Simulation summary

[DFT-HSE06] ZrScAg2Ga2 in C2/m: V/N = 18.6 Å³/atom
[DFT-r2SCAN] Al₂In₂NP₃ in P3m1: V/N = 20.5 Å³/atom
[DFT-r2SCAN] strontium zincate (SrZnO₂) in R3̄m, pressurized to 3 GPa: V/N = 17.9 Å³/atom [expt.: SrZnO2 (Pnma) at ambient pressure: volume 13.90 Å³/atom (diffraction)]
[PET-MAD-S 1.6 (machine-learned potential)] orthorhombic CuO₂Sr, pressurized to 7.5 GPa: V/N = 13.2 Å³/atom
[PET-OMAD-S (machine-learned potential)] As₃BGa₂ in P3m1: V/N = 19.6 Å³/atom
[MACE-MPA-0 (machine-learned potential)] In3AlO6 in R-3: V/N = 12.2 Å³/atom
[DFT-PBEsol] AuLa₂Zn in Pm: V/N = 26.1 Å³/atom
[SevenNet-l3i5 (machine-learned potential)] rock-salt BaO in Fm-3m, -1.2% biaxial strain in the (001) plane: V/N = 21.8 Å³/atom
[PET-OMAD-S (machine-learned potential)] VW in R-3m, 4 + 4 superlattice: V/N = 14.4 Å³/atom
[MACE-MPA-0 (machine-learned potential)] FeNiPt₂ in P4/mmm, -0.75% axial strain in the [001] direction: V/N = 13.7 Å³/atom
[DFT-HSE06] TlPd5As in P4/mmm: V/N = 16.4 Å³/atom
[DFT (LDA)] CuGeMn₂ in P4/mmm: V/N = 11.7 Å³/atom
[r2SCAN-L] Al₂Ni in Immm: V/N = 13.1 Å³/atom
[DFT-r2SCAN] hexagonal zirconium(II) oxide, +1.6% axial strain in the [11̄00] direction: V/N = 13.0 Å³/atom [expt.: unstrained ZrO (Fm-3m): volume 12.33 Å³/atom (diffraction)]
[GFN1-xTB (tight binding)] ordered Si₀.₅Sn₀.₅ in P6₃mc, pressurized to 2 GPa: V/N = 26.6 Å³/atom
[DFT-HSE06] ordered PbS₀.₂₅Se₀.₇₅ in R3̄m: V/N = 28.7 Å³/atom